DFT results

Q: What does HSE12s give for Sn2CuNi in P2_1/m, #11?
A: The calculated band gap is 0.00 eV.

Q: What does r2SCAN give for La5CdS8 in I-4, #82?
A: The calculated band gap is 0.00 eV.

Task: estimate the r2SCAN+D3(BJ) result for TiNBr in R-3m, #166 ((0001) biaxial strain, ε = +0.75%).
Answer: calculated band gap 0.80 eV

Q: What does r2SCAN give for MnBa2N3 in P-1, #2?
A: The calculated band gap is 0.17 eV.

Q: What does GW (G₀W₀@PBEsol) give for GaSeBr7 in Pc (-1% uniaxial strain along [100])?
A: The calculated band gap is 3.69 eV.

Task: estimate the QSGW result for ramsdellite TiO2 in Pnma, #62.
Answer: calculated band gap 5.14 eV
Measurements on TiO2 (anatase, I41/amd) find a band gap of 3.2 eV (bulk value).

Q: What does r2SCAN give for ThFe2Si2 in I4/mmm?
A: The calculated band gap is 0.00 eV.

Task: estimate the v2-sregTM result for InZnCuO3 in P3m1, #156.
Answer: calculated band gap 0.00 eV

Task: estimate the GW (G₀W₀@HSE06) result for ScOF in Pmmn, #59.
Answer: calculated band gap 8.05 eV

Task: estimate the TASK result for AlFe3SiGe in P4/nmm, #129.
Answer: calculated band gap 0.00 eV

Task: estimate the HSE06+D3 result for C4H9N in P21/c (+4.5% shear strain between [100] and [010]) (remark: doubtful: the cell may not be fully relaxed).
Answer: calculated band gap 5.61 eV

Task: estimate the HSE06+D3 result for Ca2Al2Te5 in P-3m1 (+0.8% biaxial strain in the (0001) plane).
Answer: calculated band gap 1.01 eV

Task: estimate the MN15-L result for Se2S in P21 (at 8 GPa).
Answer: calculated band gap 1.68 eV

Q: What does HSE06 give for Cd3BeSe2Te2 in Pmm2, #25 (keeping the BeHg3Se2Te2 lattice)?
A: The calculated band gap is 1.47 eV.

Task: estimate the DSH result for monoclinic benzene (C6H6).
Answer: calculated band gap 7.17 eV

Q: What does HSE06+D3(BJ) give for ReMoS2Te2 in Cm, #8 (+3.6% shear deformation between [001] and [010])?
A: The calculated band gap is 0.00 eV.

Task: estimate the PBEsol+DMFT result for Heusler Co2FeGe in Fm-3m, #225 (biaxially strained by -3% in the (110) plane, cell otherwise fixed).
Answer: calculated band gap 0.00 eV

Q: What does HSE06 give for Pu in Fddd?
A: The calculated band gap is 0.00 eV.
When it is measured, the band gap is 0 eV (γ, orthorhombic, metallic, no gap).

Task: estimate the HSE06 result for Fr2AsOF5 in I4mm, #107 (-1.6% strain applied along the [110] axis).
Answer: calculated band gap 5.18 eV

Task: estimate the PBEsol+SOC result for NiCe in Cmcm, #63 (-0.5% strain applied along the [010] axis).
Answer: calculated band gap 0.00 eV
Measurements on unstrained NiCe (Cmcm) find a band gap of 0 eV (a metal, no gap).

Task: estimate the HSE06 result for ZnAg2SiO4 in I-4, #82.
Answer: calculated band gap 2.09 eV

Q: What does HSE06 give for Sr4In6O12S in I-43m?
A: The calculated band gap is 2.73 eV.

Task: estimate the vdW-DF-cx result for PtHfO4 in Cmmm, #65 (initialized in the P2/m phase).
Answer: calculated band gap 0.43 eV

Task: estimate the MS2 result for VTa3C4 in Pm-3m, #221 (+1.6% strain applied along the [001] axis).
Answer: calculated band gap 0.00 eV